First-principles data

Within optB88-vdW, V2AlC MAX phase [P63/mmc] (remark: without LO-TO splitting) is found to have an ω<sub>max</sub>(Γ) of 689 cm-1.
Within RPA@r2SCAN, tetragonal AuRb<sub>2</sub>H<sub>5</sub> [I4mm] (remark: doubtful: it includes the strain energy of another functional's geometry) is found to have a formation energy of -0.12 eV/atom.
monoclinic AgAsO<sub>3</sub> [C2/m] was studied in LDA (remark: doubtful: the gap is so narrow that the bands may be inverted), where its conduction-band effective mass equals 0.22 m0.
When ZnTe (F-43m) is measured, the thermal conductivity is 18 W/(m K) (300 K, lattice part) and the thermal conductivity is 18 W/(m K) (300 K). wurtzite ZnTe [P6<sub>3</sub>mc] was studied in PET-MAD-S 1.6 (machine-learned potential), where its directionally averaged lattice thermal conductivity κ<sub>L</sub> at 300 K equals 24.47 W/mK, its lattice thermal conductivity perpendicular to the c axis at 300 K equals 24.47 W/mK, its lattice thermal conductivity κ<sub>L</sub> along c at 300 K equals 24.48 W/mK and its direction-averaged lattice contribution to the thermal conductivity at 300 K with every element isotopically pure equals 25.62 W/mK.
Within PET-OMat-S (machine-learned potential), hexagonal GaRuZr [P-62m] is found to have a mean atomic volume of 16.7 Å^3/atom.
Within r2SCAN+SOC, monoclinic Tl<sub>2</sub>LaAcSe<sub>2</sub>S<sub>2</sub> [P2/m] is found to have a theoretical minimum direct band gap of 2.300 eV.
Within rVV10, hexagonal TaHfAsP [P-6m2] (remark: doubtful: it includes the strain energy of another functional's geometry) is found to have a formation energy of -0.73 eV/atom.
Within vdW-DF3-opt1, PdNiSn4 [P4/mmm] is found to have a near-Fermi-level density of states (DOS, window half-width ≈ 0.2 eV) of 0.449 states/eV per atom.
Within r2SCAN, rhombohedral PbCdLi<sub>2</sub>Br<sub>6</sub> [R3] (remark: without LO-TO splitting) is found to have an ω<sub>max</sub>(Γ) of 226 cm-1.
monoclinic NiVSi [C2/m] was studied in HSE03, where its near-Fermi-level density of states (DOS, window half-width ≈ 0.2 eV) equals 0.504 states/eV per atom.
Within PBEsol, tetragonal AgMgTi<sub>4</sub>Zr<sub>6</sub> [I4/mmm] is found to have a mean atomic volume of 19.8 Å^3/atom.
Experimentally, unstrained SiO2 (amorphous) has a band gap of 8.9 eV (approximate). Within DD-r2SCANH, beta-cristobalite SiO2 [I-42d] (+1.5% shear strain between [110] and [001]) is found to have a theoretical band gap of 10.55 eV.
Within PBEsol, tetragonal Pt<sub>5</sub>Mn [P4/mmm] (remark: not the ground state) is found to have an elastic stiffness c13 of 201.4 GPa, an elastic stiffness c33 of 328.9 GPa, an elastic stiffness c44 of 85.17 GPa, a maximum spin magnetic moment on a single atom of 3.483 μ_B, a Voigt-Reuss-Hill Poisson ratio ν<sub>VRH</sub> of 0.358 and a polycrystalline longitudinal sound velocity of 4.224 km s⁻¹.
Within MS2, cubic Ba<sub>4</sub>TeS<sub>3</sub> [Pm-3m] (remark: doubtful: it includes the strain energy of another functional's geometry) is found to have a ΔE<sub>mix</sub> vs. Fm-3m BaTe and Fm-3m BaS of 74.23 meV per atom.
Tl2PdHgCl6 [C2/m] was studied in r2SCAN+rVV10 (remark: doubtful), where its conduction-band effective mass equals 1.64 m0.
Within HSE06, orthorhombic HgCd<sub>4</sub>S<sub>4</sub>Te [Imm2] (+2% (001) biaxial strain) is found to have a theoretical band gap of 1.18 eV.
rhombohedral CdCaBr<sub>2</sub> [R-3m] was studied in r2SCAN, where its softest optical mode frequency at q = 0 (negative if unstable) equals 14.36 cm-1, its direction-averaged optical dielectric constant equals 4.132, its mean long-wavelength refractive index equals 2.033 and its n<sub>e</sub> − n<sub>o</sub> equals -0.286.
Experiment gives unstrained ZrSe2 (P-3m1) a band gap of 1.18 eV. Within HSEsol, rhombohedral ZrSe<sub>2</sub> [R-3m] (+1.5% (0001) biaxial strain) is found to have a theoretical band gap of 1.06 eV.
PtNi2Co3 [P4/mmm] was studied in PET-OMat-S (machine-learned potential), where its softest optical mode frequency at q = 0 (negative if unstable) equals 87.86 cm-1.
Within HSE06, In2Ga4AlP7 [Imm2] (-1% uniaxial strain along [100]) is found to have a theoretical minimum direct band gap of 2.112 eV.
monoclinic V<sub>6</sub>Pb<sub>2</sub>BaO<sub>18</sub> [C2] was studied in HSE06, where its formation energy equals -2.36 eV/atom.
NiIn2 [Fm-3m] (on the lattice of AuIn2) was studied in PBEsol, where its magnetic moment per atom equals 0.00 Bohr magnetons per atom.
Sr2FeO2F2 [I4/mmm] (-2.4% uniaxial strain along [110]) was studied in TM, where its near-Fermi-level density of states (DOS, window half-width ≈ 0.2 eV) equals 0.256 states/eV per atom, its spin polarization P close to the Fermi level equals -74.38 % and its maximum spin magnetic moment on a single atom equals 3.101 μ_B.
rhombohedral In<sub>2</sub>Sb<sub>2</sub>S<sub>3</sub>Se<sub>3</sub> [R3m] (+1% (0001) biaxial strain) was studied in DSH, where its theoretical band gap equals 1.26 eV.